First-principles data

PET-OMat-S+D3(BJ) (machine-learned potential) gives BiSeCl (P6_3mc, hexagonal) a V/N of 30 A^3/atom. DFT-LDA gives hcp Ti a V/N of 16 A^3/atom. As measured, it has a volume of 17.66 Å³/atom (diffraction). r²SCAN predicts that KErO2 (R-3m, rhombohedral) has a V/N of 16 A^3/atom. In experiments on it, the volume is 15.78 Å³/atom (diffraction). r²SCAN+rVV10 predicts that TiRhCu2Ni2 (P-4m2) (2 + 2 superlattice) has a V/N of 12 A^3/atom. r²SCAN predicts that Hf2Au2InGa (R3m, rhombohedral) (1/1 superlattice) has a V/N of 21 A^3/atom. r²SCAN predicts that ZrTiSi4 (Amm2, orthorhombic) (1/1 superlattice) has a V/N of 15 A^3/atom. r²SCAN predicts that HfTiAg2 (P21/m) (2 + 2 superlattice) has a V/N of 18 A^3/atom. SevenNet-l3i5 (machine-learned potential) predicts that BaSrTi2O6 (Pmm2, orthorhombic) (1/1 superlattice) has a V/N of 13 A^3/atom. r²SCAN predicts that Cd3Zn3Se2Te4 (Pm) has a V/N of 30 A^3/atom. DFT-LDA predicts that In2GaAlSb2As2 (Cm, monoclinic) (2/2 superlattice) has a V/N of 28 A^3/atom. SevenNet-0 (machine-learned potential) predicts that BaNiPdGa (P2_1/m, monoclinic) (2/2 superlattice) has a V/N of 23 A^3/atom. r²SCAN predicts that GdLuCu2Si2 (P-3m1, trigonal) (1/1 superlattice) has a V/N of 18 A^3/atom. PET-OMAD-S+D3(BJ) (machine-learned potential) predicts that CsAuCl4 (C2/c, monoclinic) has a V/N of 29 A^3/atom. r²SCAN gives TiSe2 (Fd-3m) a V/N of 23 A^3/atom. Experimentally, TiSe2 (P-3m1) has a volume of 21.80 Å³/atom (diffraction). PET-OMat-S (machine-learned potential) gives HfTi2AlN (Cmcm) a V/N of 15 A^3/atom. MS2 predicts that BaPbTi2O6 (P4mm, tetragonal) (2/2 superlattice) (remark: doubtful) has a V/N of 12 A^3/atom.